{"compound": "NiMn2Cr (110)", "space_group": "Fm-3m", "system": "slab thickness = 6.0 Å", "method": "PBEsol", "remark": "doubtful", "net moment [μB per atom]": 1.0}
{"compound": "BiLiBaTe3", "space_group": "P21/m", "method": "PBEsol", "volume [Å³ per atom]": 33}
{"compound": "Cs2TeO2F4 (010)", "space_group": "C2/m", "system": "slab thickness = 6.3 Å", "method": "HSE12s", "calculated band gap [eV]": 5.6}
{"compound": "rocksalt strontium sulfide", "expt.": "volume = 27.26 Å³/atom (diffraction)", "method": "PBEsol", "volume [Å³ per atom]": 27}
{"compound": "Al3Zr12Sc", "space_group": "P4/mmm", "system": "neutral Al-on-Zr antisite (site 2 of 5), calculated in a cell of 32 atoms", "method": "HSE06", "density of states within about 0.4 eV of the Fermi level [states/eV per atom]": 0.731}
{"compound": "Co3Ru", "space_group": "P-6m2", "method": "PBEsol+SOC", "density of states within about 0.2 eV of the Fermi level [states/eV per atom]": 1.036, "largest spin moment on one atom [μB]": 1.612, "largest orbital moment on one atom, in size [μB]": 0.066}
{"compound": "La4Mg3Ge (110)", "space_group": "P4/mmm", "system": "slab thickness = 8.3 Å", "method": "HSE06", "calculated band gap [eV]": 0.0}
{"compound": "Al2Ba3GeSi", "space_group": "Imm2", "method": "PET-MAD-S 1.6 (machine-learned potential)", "bulk modulus [GPa]": 37}